- BaAgAlSn₂ in I4̄m2: r2SCAN permittivity at 633 nm (ε1) 4.4, permittivity at 633 nm (ε2) 24
- Nb₂W₅ in R3̄m: r2SCAN states at Fermi level with spin-orbit coupling 0.39 per eV per atom, cohesive energy with spin-orbit coupling 7.29 eV/atom
- cubic aluminium arsenide: r2SCAN shear modulus 45.0 GPa, Young's modulus 113 GPa, Poisson ratio 0.25, density 3.70 g/cm³, hydrostatic bulk modulus 75.9 GPa, universal anisotropy index 0.52; vs experiment: shear modulus = 44 GPa, Young's modulus = 116 GPa, Poisson's ratio = 0.27, density = 3.76 g/cm³ (cubic, 300 K), bulk modulus = 74 GPa (X-ray diffraction in a diamond anvil cell)
- Sc₂InN in Cmcm: r2SCAN resistivity times mean free path along worst axis 38.5 ×10⁻¹⁶ Ω m², spin polarisation of current 14 %
- C₁₅H₂₂O₂ in C2: r2SCAN+rVV10 electron density of states mass 7.3 m_e, effective density of conduction states at 300 K 5e+20 per cm³, distance to the next conduction band 0.11 eV, hole density of states mass 20 m_e, effective density of valence states at 300 K 2.3e+21 per cm³, distance to the next valence band 0.00 eV
- Ba₈AuSb₅ in I4̄: r2SCAN+rVV10 formation energy -1.3 eV per atom
- MnAuF6 in C2/c: r2SCAN+U magnetic moment 0.0 μB per atom
- Cu₂ZnSiTeS₃ in Cm: r2SCAN gap slope with pressure 45.4 meV/GPa, computed gap slope with log volume -3.46 eV, computed least direct gap slope with log volume -3.58 eV, hydrostatic bulk modulus 76.3 GPa
- quadruple perovskite SrCu₃Ru₄O₁₂: r2SCAN electrons per atom (filled shells, Cu 3d) 9.2, band centre from the Fermi level (filled shells, Cu 3d) -3.23 eV, electrons per atom (filled shells, Ru 4d) 6.0, band centre from the Fermi level (filled shells, Ru 4d) -3.76 eV, electrons per atom (filled shells, O 2p) 4.9, band centre from the Fermi level (filled shells, O 2p) -5.03 eV
- MnAu₂Sn₆ in Immm: r2SCAN log moment slope with log volume 0.81, hydrostatic bulk modulus 65.3 GPa
- Ca₃SiO₄Cl₂ in P2₁/c: r2SCAN bulk modulus 45 GPa
- La₂Ru₂GaSn in Cm: r2SCAN electrons per atom (filled shells, Ga 4s) 1.2, band centre from the Fermi level (filled shells, Ga 4s) -6.26 eV, electrons per atom (filled shells, Ga 4p) 2.1, band centre from the Fermi level (filled shells, Ga 4p) -2.20 eV, electrons per atom (filled shells, Sn 5s) 1.3, band centre from the Fermi level (filled shells, Sn 5s) -7.59 eV
- M-yttrium orthotantalate: r2SCAN with spin–orbit coupling valence spin splitting 0.00 meV, valence spin splitting coefficient α 0.00 eV Å, conduction spin splitting 0.00 meV, conduction spin splitting coefficient α 0.00 eV Å
- YHfSn in P4/nmm: r2SCAN electrons per atom (filled shells, Sn 5p) 3.2, band centre from the Fermi level (filled shells, Sn 5p) -2.32 eV
- CaLuCuSe₃ in Cmcm: r2SCAN volume 23 Å³ per atom
- SrYNi₂Si₄ in Amm2: r2SCAN mean Bader charge (Sr) 1.31 e, mean Bader charge (Y) 1.71 e, mean Bader charge (Ni) -0.84 e, mean Bader charge (Si) -0.33 e